Computed values

Calculations on monoclinic Ba2CeMnO5 (P21/c) with r2SCAN+U yield a maximum altermagnetic splitting ΔE_max of 0.02 eV, an average altermagnetic spin splitting of 0.004 eV and a stabilization energy of the best altermagnetic state over the best non-altermagnetic state of 1.2 meV per magnetic atom.
With r2SCAN+rVV10, we obtain for the (100) cubic GeSi7 surface (P-43m) an E_surf of 1.70 J/m².
With HSE06, we obtain for monoclinic Bi4Mn3ScO12 (C2) an E_f of -1.70 eV/atom.
With r2SCAN+rVV10, we obtain for orthorhombic Sb2Te3 (Pnma) a bulk modulus B of 24 GPa. Measurements on Sb2Te3 (R-3m) find a bulk modulus of 40 GPa (equation of state with B' = 4.0).
With r2SCAN+DMFT at 600 K with a fixed double counting, we obtain for tetragonal Ta2Be (I4/mcm) a spectral weight on magnetic ions normalised to the total at the poorer edge of the DMFT energy gap, assigned 0 if there is no gap or a broad band sets it of 0.00 %.
Calculations on cubic NaH (Fm-3m) with r²SCAN yield an E_f of -0.29 eV/atom. Measurements on it find a formation enthalpy of -56.275 kJ/mol (298.15 K).
Calculations on Bi2CuFeO6 (R3) with G₀W₀@HSE06 yield a minimum spin-conserving direct band gap (HSE06+G0W0) of 1.97 eV, a CBM spin splitting ΔE_CBM (G₀W₀/HSE06) of 1.53 eV, a bandgap from single-shot GW on top of HSE06 of 1.69 eV and a valence band edge spin splitting (HSE06+G0W0) of 0.31 eV.
Calculations on tetragonal Mo5Ge3 (I4/mcm) with r²SCAN yield a mass density of 9.64 g/cm3, an energy above the convex hull of competing phases of 47 meV/atom, a cohesive energy of the solid of 5.08 eV/atom and a density of states at the Fermi level of 0.53 per eV per atom.
With TASK, we obtain for orthorhombic Sn(SCN)F (Pnma) a computed band gap of 3.80 eV.
Calculations on Zr5N4 (I4/m) with r²SCAN yield a cell volume per atom of 13.5 Å^3/atom.
With r²SCAN, we obtain for chalcopyrite BeSnN2 an elastic shear modulus of 101 GPa and an elastic modulus of 252 GPa.
With r²SCAN, we obtain for tetragonal Rh2FeGe (I4/mmm) an E_f of -0.40 eV/atom.